Crystal & Symmetry & Case & Theory & Remark & Result & measured \\
\hline
ordered PbZr$_{0.5}$Ti$_{0.5}$O$_3$ & P4/mmm & - & PBE & - & calculated density 7.953 g/cm³; average nearest-neighbor distance ⟨d$_{NN}$⟩ 2.173 Å; lattice parameter along the a axis 5.747 Å; lattice parameter c 4.106 Å; ⟨d⟩ from the Pb site to its 12 NNs 2.884 Å & - \\
CdBe3Te4 & Cm & - & PBE0@PBE & - & calculated E$_{gap}$ 3.10 eV & - \\
ordered LiNb$_{0.5}$Ta$_{0.5}$O$_3$ & R$\bar{3}$ & R-3 order with 100% unlike pairs & SevenNet-l3i5 (machine-learned potential) & - & arithmetic mean of the Voigt and Reuss shear moduli 32.25 GPa; Hill Young's modulus E$_H$ 85.48 GPa; maximum phonon frequency at Γ (simulation cell) 775.5 1/cm; energy relative to the R3 ordering 0.410 meV per atom; Poisson's ratio from the Hill-averaged bulk and shear moduli 0.325; longitudinal sound velocity v$_l$ (polycrystalline) 4.772 km s⁻¹ & - \\
TaAl & Cmmm & - & r2SCAN & - & calculated E$_{gap}$ 0.00 eV & TaAl (phase not stated): band gap 0 eV (metallic, no gap) \\
CrAl2B6 & R-3m & - & LDA & doubtful: it includes the strain energy of another functional's geometry & formation enthalpy -0.18 eV per atom & - \\
GaAl2N3 & P3m1 & - & r2SCAN0 & - & calculated direct band gap 5.341 eV & GaAl2N3 (alloy, P63mc): band gap 4.87 eV (film, optical transmittance and reflectance) \\
Pt$_2$Ru$_3$ & I4/mmm & - & r2SCAN & - & average DOS within approximately ±0.2 eV of the Fermi level 1.091 states/eV per atom & - \\
ordered Si$_{0.5}$Ge$_{0.5}$ & P6$_3$/mmc & - & PBE+SOC & doubtful & average DOS within approximately ±0.2 eV of the Fermi level 0.345 states/eV per atom & - \\
magnesium iodide & - & sheet, -1.6% uniaxial strain in its plane, at right angles to a shortest lattice vector & PBEsol & - & E$_{strained}$ − E$_{unstrained}$ 1.206 meV per atom; uniaxial membrane stress (negative in compression) -0.478 N/m & - \\
CaF2-type nickel disilicide & - & - & PBE & - & minimum optical phonon frequency ω$_{min}$ at the Γ point (imaginary modes negative) 295.9 1/cm & - \\
ordered Ge$_{0.2}$Si$_{0.8}$ & Cm & +1% biaxial strain in the (100) plane & PBE & - & lattice parameter along the a axis 12.96 Å; unit-cell parameter b 3.950 Å; lattice parameter c 9.669 Å; calculated density 2.865 g/cm³; average nearest-neighbor distance ⟨d$_{NN}$⟩ 2.388 Å; minimum first-shell coordination distance d$_{min}$ of Ge 2.428 Å & - \\
Mo$_3$Ru$_3$Co & R3m & -1.5% biaxial strain in the (0001) plane & PBEsol & - & magnetization M 0.09 Bohr magnetons per atom & - \\
LaRhSn & P$\bar{6}$2m & - & MS2 & - & average DOS within approximately ±0.2 eV of the Fermi level 0.672 states/eV per atom & - \\
YScAlN3 & P3m1 & - & PBE & - & minimum optical phonon frequency ω$_{min}$ at the Γ point (imaginary modes negative) 140.1 1/cm; mean electronic dielectric constant ε$_∞$ 9.266 & - \\
ordered Ge$_{0.5}$Sn$_{0.5}$Si$_2$N$_4$ & P1 & +2.4% uniaxial strain along [100], other dimensions held & PBEsol & doubtful & orientationally averaged effective hole mass (harmonic average) 1.329 m_e; E$_{strained}$ − E$_{unstrained}$ 7.803 meV per atom & - \\
4H-silicon carbide & - & - & GFN1-xTB (tight binding) & without LO-TO splitting & highest Γ-point phonon frequency 759 1/cm & SiC (3-layer polytype, F-43m): highest zone-centre phonon 795 cm⁻¹ (Raman) \\
ordered W$_{0.75}$Mo$_{0.25}$Se$_{1.25}$Te$_{0.75}$ & P3m1 & - & rev-vdW-DF2 & - & lattice parameter along the a axis 3.386 Å; lattice parameter c 26.95 Å; calculated density 8.841 g/cm³; average nearest-neighbor distance ⟨d$_{NN}$⟩ 2.611 Å & - \\
RuIrCo$_2$ & P4/mmm & on the lattice of TaIrCo2 & PBEsol & - & minimum optical phonon frequency ω$_{min}$ at the Γ point (imaginary modes negative) 132.6 1/cm & - \\
phosphorus triiodide & R$\bar{3}$ & at 4 GPa & r2SCAN+D3(BJ) & - & lattice parameter along the a axis 6.700 Å; lattice parameter c 18.99 Å; calculated density 5.557 g/cm³; relative change in volume ΔV/V$_0$ -22.33 % & PI3 (hexagonal, P63) at ambient pressure: density 4.18 g/cm³ (X-ray density) \\
In3GaAl2N6 & P3m1 & -0.75% uniaxial strain along [1-100] & PET-MAD-S 1.6+D3(BJ) (machine-learned potential) & - & E$_{strained}$ − E$_{unstrained}$ 0.526 meV per atom; uniaxial stress (+ tensile, − compressive) -1.677 GPa & - \\
RbNaSeO4 & P-3m1 & - & HSE06@PBE & - & calculated direct band gap 5.617 eV & - \\
ordered Sc$_{0.25}$Al$_{0.75}$N & Cm & -1% biaxial strain in the (100) plane & GLLB-SC & - & m$_e$* 0.35 m_e & - \\
ThHg$_2$ & P6$_3$/mmc & - & r2SCAN & - & mean atomic volume 25.9 Å3/atom & volume 25.12 Å³/atom (diffraction) \\
Cd$_3$GeS$_4$ & R3m & - & PBEsol & - & average DOS within approximately ±0.2 eV of the Fermi level 0.105 states/eV per atom & - \\